* pyrite-type RuSe₂: optB88-vdW bulk modulus B 133 GPa
* Al1 Nb1 O4 (#18), +0.5% biaxial strain in the (100) plane: GW (G0W0@r²SCAN) calculated electronic band gap 3.85 eV
* La2 O6 Sn1 Sr1 (#146), +1% biaxial strain in the (0001) plane: MACE-MPA-0 (machine-learned potential) mean atomic volume 16.5 Å3/atom
* O2 Sr1 Zn1 (#166): hybrid DFT (HSE06) calculated Eg (direct) 4.419 eV, hole effective mass (harmonic mean over directions) 1.348 m₀ [observed: O2 Sr1 Zn1 (Pnma): band gap 3.95 eV (nanostructure, optical absorption edge)]
* W3 Zr1 (#71): PET-OMAD-S (machine-learned potential) bulk modulus B 219 GPa
* C₇H₁₀N₂O₂ (#2): DD-r²SCANH calculated Eg (direct) 8.233 eV
* O3 Sr1 Zr1 (#167): LAK (remark: doubtful: it includes the strain energy of another functional's geometry) E_form -3.65 eV per atom [observed: O3 Sr1 Zr1 (Pnma): formation enthalpy -1767.3 kJ/mol, or -3.6634 eV/atom (298 K)]
* F6 Rb3 Sb1 (#146), +1% biaxial strain in the (0001) plane: PBEsol+D3(BJ) (remark: doubtful) hole effective mass (harmonic mean over directions) 7.180 m₀